First-principles data

| compound | space group | case | theory | remark | V/N [A^3/atom] | experiment |
|---|---|---|---|---|---|---|
| TiGe₂ | #139 | - | HSEsol | - | 15.5 | TiGe2 (Fddd): volume = 15.97 Å³/atom (diffraction) |
| KSr₂NSe | #123 | - | vdW-DF3-opt1 | - | 26.1 | - |
| RbMoSO6 | P312 | - | PBEsol | doubtful | 14.6 | - |
| BaPdHgIn | #160 | - | HSEsol | - | 28.0 | - |
| Sn3S4Se2 | Cm | - | HSE06+D3(BJ) | - | 22.7 | - |
| Ba₃STe₂ | #139 | - | HSE06 | - | 40.2 | - |
| LiCuIn₂Te₄ | #121 | - | LDA | - | 30.2 | - |
| Ta₃AlC | #63 | - | PBEsol | - | 14.6 | - |
| Sc₄AsS₃ | #139 | - | SCAN+rVV10 | - | 18.3 | - |
| Mg₂YSi₂ | #123 | +1.6% biaxial strain in the (001) plane | WC | - | 20.3 | - |
| CsAgAsCl₆ | #5 | - | PBEsol | - | 32.6 | - |
| Rb₂LiBiCl₆ | #225 | - | PBEsol | - | 28.1 | - |
| TiV₂Au | #216 | - | vdW-DF-C09 | - | 14.6 | - |
| Cu₂GaTlS₄ | #121 | - | MACE-MPA-0 (machine-learned potential) | - | 21.0 | - |
| Tl₃TaTe₄ | #217 | - | r²SCAN | - | 37.1 | - |
| CsCuSe | #11 | - | MACE-MPA-0 (machine-learned potential) | - | 37.6 | - |